According to GGA-PBEsol, InF3 (indium trifluoride) (space group R-3c, No. 167) (input symmetry: R32, No. 155) has a mean atomic volume of 14.9 Å3/atom. As measured, it has a volume of 15.19 Å³/atom (diffraction).
At the HSE03 level, ScGe2SbTe5 (space group P3m1) shows a calculated energy gap of 0.56 eV.